Benchmark for C4H9Br2NO2 (P212121)

Volume: measured: 11.99 Å³/atom (153 K, diffraction) | calculated: r2SCAN+rVV10 11.58 Å³/atom